With r²SCAN+rVV10, we obtain for NiMnTe4 (P2/m) a shear modulus of 17.6 GPa, a Young's modulus of 46.6 GPa, a Poisson ratio of 0.33, a density of 7.05 g/cm³, a hydrostatic bulk modulus of 40.8 GPa and a universal anisotropy index of 2.7.
With r²SCAN+rVV10, we obtain for triclinic C$_{4}$H$_{6}$FKN$_{2}$O$_{6}$S (P$\bar{1}$, triclinic) a shear modulus of 8.9 GPa, a Young's modulus of 23.6 GPa, a Poisson ratio of 0.33, a density of 2.11 g/cm³, a hydrostatic bulk modulus of 22.2 GPa and a universal anisotropy index of 3.8.
With r²SCAN+rVV10, we obtain for orthorhombic germanium ditelluride (Fdd2, orthorhombic) a shear modulus of 9.8 GPa, a Young's modulus of 24.8 GPa, a Poisson ratio of 0.27, a density of 4.97 g/cm³, a hydrostatic bulk modulus of 17.7 GPa and a universal anisotropy index of 0.57.
With DFT (r2SCAN), we obtain for beta-Ga2O3 (C2/m) a shear modulus of 79.6 GPa, a Young's modulus of 208 GPa, a Poisson ratio of 0.31, a density of 5.93 g/cm³, a hydrostatic bulk modulus of 181 GPa and a universal anisotropy index of 0.90. Measurements on Ga2O3 (C2/m) find a shear modulus of 88 GPa (β, Voigt average from measured single-crystal stiffnesses), a Young's modulus of 228 GPa (β, single crystal), a Poisson's ratio of 0.295 (β, Voigt average from measured single-crystal stiffnesses), a density of 5.88 g/cm³ (beta) and a bulk modulus of 202 GPa (β).
With DFT (r2SCAN), we obtain for CaNi4Ga8 (I4/mmm) a shear modulus of 67.3 GPa, a Young's modulus of 170 GPa, a Poisson ratio of 0.27, a density of 7.47 g/cm³, a hydrostatic bulk modulus of 121 GPa and a universal anisotropy index of 0.06.
Calculations on Zr2Pd3 (Cmcm) with DFT (r2SCAN) yield a shear modulus of 42.9 GPa, a Young's modulus of 118 GPa, a Poisson ratio of 0.37, a density of 9.37 g/cm³, a hydrostatic bulk modulus of 151 GPa and a universal anisotropy index of 0.70.
With DFT (r2SCAN), we obtain for Co3Ir (Pmmn) a shear modulus of 90.9 GPa, a Young's modulus of 242 GPa, a Poisson ratio of 0.33, a density of 13 g/cm³, a hydrostatic bulk modulus of 242 GPa and a universal anisotropy index of 0.31.
Calculations on tetragonal Y$_{2}$Ru$_{3}$RhSi$_{4}$ (P$\bar{4}$m2, tetragonal) with DFT (r2SCAN) yield a shear modulus of 92.9 GPa, a Young's modulus of 234 GPa, a Poisson ratio of 0.26, a density of 7.02 g/cm³, a hydrostatic bulk modulus of 160 GPa and a universal anisotropy index of 0.18.
Calculations on spodiosite-type Ca$_{2}$CrO$_{4}$Cl with r²SCAN+U yield a shear modulus of 38.8 GPa, a Young's modulus of 96.6 GPa, a Poisson ratio of 0.25, a density of 3.17 g/cm³, a hydrostatic bulk modulus of 62.8 GPa and a universal anisotropy index of 0.29.
With DFT (r2SCAN), we obtain for HoCoGe (Pnma) a shear modulus of 61.0 GPa, a Young's modulus of 148 GPa, a Poisson ratio of 0.21, a density of 9.46 g/cm³, a hydrostatic bulk modulus of 85.6 GPa and a universal anisotropy index of 0.37.
With r²SCAN+rVV10, we obtain for triclinic C$_{22}$H$_{44}$N$_{2}$O$_{4}$ (P$\bar{1}$, triclinic) a shear modulus of 6.3 GPa, a Young's modulus of 16.5 GPa, a Poisson ratio of 0.31, a density of 1.22 g/cm³, a hydrostatic bulk modulus of 12.2 GPa and a universal anisotropy index of 17.
With DFT (r2SCAN), we obtain for monoclinic MnCu$_{6}$Zn$_{2}$ (C2/m, monoclinic) a shear modulus of 50.6 GPa, a Young's modulus of 135 GPa, a Poisson ratio of 0.34, a density of 8.55 g/cm³, a hydrostatic bulk modulus of 138 GPa and a universal anisotropy index of 2.3.
With DFT (r2SCAN), we obtain for M'-YTaO4 (P2/c) a shear modulus of 76.4 GPa, a Young's modulus of 197 GPa, a Poisson ratio of 0.29, a density of 7.53 g/cm³, a hydrostatic bulk modulus of 150 GPa and a universal anisotropy index of 0.36. As measured, YTaO4 (M' monoclinic, P2/c) has a density of 7.55 g/cm³ (lightly doped phosphor). As measured, YTaO4 (P2/c) has a Young's modulus of 182 GPa (film, nanoindentation).
Calculations on hexagonal Sc$_{3}$IrAl$_{3}$Si$_{2}$ (P$\bar{6}$2m, hexagonal) with DFT (r2SCAN) yield a shear modulus of 88.9 GPa, a Young's modulus of 214 GPa, a Poisson ratio of 0.20, a density of 5.02 g/cm³, a hydrostatic bulk modulus of 120 GPa and a universal anisotropy index of 0.15.
With r²SCAN+rVV10, we obtain for Rb2NaAlCl6 (Fm-3m) a shear modulus of 16.9 GPa, a Young's modulus of 42.4 GPa, a Poisson ratio of 0.25, a density of 2.86 g/cm³, a hydrostatic bulk modulus of 28.6 GPa and a universal anisotropy index of 0.15.
With DFT (r2SCAN), we obtain for V2Ni3Si (R-3m) a shear modulus of 128 GPa, a Young's modulus of 317 GPa, a Poisson ratio of 0.23, a density of 7.21 g/cm³, a hydrostatic bulk modulus of 198 GPa and a universal anisotropy index of 0.05.
Calculations on hexagonal Mg$_{2}$Ni$_{3}$Ga (P6$_{3}$/mmc, hexagonal) with DFT (r2SCAN) yield a shear modulus of 65.8 GPa, a Young's modulus of 168 GPa, a Poisson ratio of 0.28, a density of 6.04 g/cm³, a hydrostatic bulk modulus of 126 GPa and a universal anisotropy index of 0.16.
Calculations on rhombohedral MgCu$_{4}$Ge$_{2}$ (R$\bar{3}$m, rhombohedral) with DFT (r2SCAN) yield a shear modulus of 24.2 GPa, a Young's modulus of 66.6 GPa, a Poisson ratio of 0.38, a density of 6.86 g/cm³, a hydrostatic bulk modulus of 84.9 GPa and a universal anisotropy index of 4.8.
Calculations on triclinic Mg$_{2}$ScWO$_{6}$ (P1, triclinic) with r²SCAN+U yield a shear modulus of 86.7 GPa, a Young's modulus of 223 GPa, a Poisson ratio of 0.29, a density of 5.67 g/cm³, a hydrostatic bulk modulus of 173 GPa and a universal anisotropy index of 0.05.
With DFT (r2SCAN), we obtain for monoclinic CoRh$_{2}$Se$_{4}$ (C2/m, monoclinic) a shear modulus of 41.8 GPa, a Young's modulus of 108 GPa, a Poisson ratio of 0.29, a density of 7.41 g/cm³, a hydrostatic bulk modulus of 80.9 GPa and a universal anisotropy index of 0.98.
With r²SCAN+rVV10, we obtain for Bi2TeS2 (R-3m) a shear modulus of 19.2 GPa, a Young's modulus of 48.5 GPa, a Poisson ratio of 0.26, a density of 7.00 g/cm³, a hydrostatic bulk modulus of 30.5 GPa and a universal anisotropy index of 1.6.
With DFT (r2SCAN), we obtain for triclinic Ge$_{7}$Si$_{9}$ (P1, triclinic) a shear modulus of 63.8 GPa, a Young's modulus of 153 GPa, a Poisson ratio of 0.20, a density of 3.73 g/cm³, a hydrostatic bulk modulus of 85.9 GPa and a universal anisotropy index of 0.26.
Calculations on cubic Cu$_{6}$ZrWS$_{8}$ (F$\bar{4}$3m, cubic) with DFT (r2SCAN) yield a shear modulus of 27.0 GPa, a Young's modulus of 66.9 GPa, a Poisson ratio of 0.24, a density of 4.56 g/cm³, a hydrostatic bulk modulus of 42.7 GPa and a universal anisotropy index of 0.70.
Calculations on cubic Sr$_{4}$ZnFe$_{3}$O$_{12}$ (Im$\bar{3}$m, cubic) with r²SCAN+U yield a shear modulus of 85.4 GPa, a Young's modulus of 214 GPa, a Poisson ratio of 0.25, a density of 5.61 g/cm³, a hydrostatic bulk modulus of 145 GPa and a universal anisotropy index of 0.07.
With DFT (r2SCAN), we obtain for ScIrAl5 (P4/mmm) a shear modulus of 74.1 GPa, a Young's modulus of 183 GPa, a Poisson ratio of 0.23, a density of 5.19 g/cm³, a hydrostatic bulk modulus of 114 GPa and a universal anisotropy index of 0.27.
With r²SCAN+rVV10, we obtain for orthorhombic K$_{2}$NaInSb$_{2}$ (Cmce, orthorhombic) a shear modulus of 13.4 GPa, a Young's modulus of 33.6 GPa, a Poisson ratio of 0.26, a density of 3.82 g/cm³, a hydrostatic bulk modulus of 22.8 GPa and a universal anisotropy index of 0.45. Experiment gives K2NaInSb2 (phase not stated) a density of 3.784 g/cm³ (calculated from X-ray cell).
Calculations on Mn2FePd8 (C2/m) with DFT (r2SCAN) yield a shear modulus of 59.2 GPa, a Young's modulus of 159 GPa, a Poisson ratio of 0.34, a density of 10.4 g/cm³, a hydrostatic bulk modulus of 165 GPa and a universal anisotropy index of 1.2.
With DFT (r2SCAN), we obtain for RbK2TbV2O8 (P-3m1) a shear modulus of 29.6 GPa, a Young's modulus of 74.3 GPa, a Poisson ratio of 0.26, a density of 3.91 g/cm³, a hydrostatic bulk modulus of 49.4 GPa and a universal anisotropy index of 0.88.
With r²SCAN+U, we obtain for triclinic V$_{5}$O$_{12}$ (P1, triclinic) a shear modulus of 51.7 GPa, a Young's modulus of 130 GPa, a Poisson ratio of 0.25, a density of 3.98 g/cm³, a hydrostatic bulk modulus of 85.9 GPa and a universal anisotropy index of 0.75.
Calculations on triclinic Ca$_{2}$Co$_{3}$O$_{8}$ (P$\bar{1}$, triclinic) with r²SCAN+U yield a shear modulus of 60.6 GPa, a Young's modulus of 160 GPa, a Poisson ratio of 0.32, a density of 4.43 g/cm³, a hydrostatic bulk modulus of 146 GPa and a universal anisotropy index of 1.1.
Calculations on monoclinic SrFe$_{2}$Ge$_{2}$ (C2/m, monoclinic) with DFT (r2SCAN) yield a shear modulus of 47.6 GPa, a Young's modulus of 116 GPa, a Poisson ratio of 0.22, a density of 6.13 g/cm³, a hydrostatic bulk modulus of 67.4 GPa and a universal anisotropy index of 0.57.
Calculations on monoclinic Zr$_{3}$Pd$_{4}$As$_{4}$ (Pm, monoclinic) with DFT (r2SCAN) yield a shear modulus of 56.4 GPa, a Young's modulus of 148 GPa, a Poisson ratio of 0.32, a density of 8.27 g/cm³, a hydrostatic bulk modulus of 132 GPa and a universal anisotropy index of 0.20.